How well do first-principles methods describe orthorhombic VIr?

Volume. Calculations give 13.59 Å³/atom with r²SCAN, 13.58 Å³/atom with PBE0, 13.57 Å³/atom with r2SCAN+SOC, 13.81 Å³/atom with GGA-PBE, 13.34 Å³/atom with SCAN, 13.43 Å³/atom with HSE06, 13.39 Å³/atom with r2SCAN+D3, 13.58 Å³/atom with optB86b-vdW, 13.84 Å³/atom with PET-OMat (a learned potential that was trained on PBE), at its own relaxed structure and not DFT's, 13.11 Å³/atom with LDA, 13.29 Å³/atom with AM05, 13.37 Å³/atom with GGA-PBEsol, 13.74 Å³/atom with MACE-MPA-0 (a learned potential that was trained on PBE), at its own relaxed structure and not DFT's and 13.81 Å³/atom with optB88-vdW. Experiment gives 13.67 Å³/atom (diffraction).